Crystal, Symmetry, Method, Calculated electronic band gap [eV], lab value
full-Heusler Co2ScSi, -, r²SCAN, 0.0, -
V2NaO5, "Pmmn, #59", r2SCAN+U, 0.9, "optical gap = 0.9 eV (single crystal, 300 K, ellipsometry)"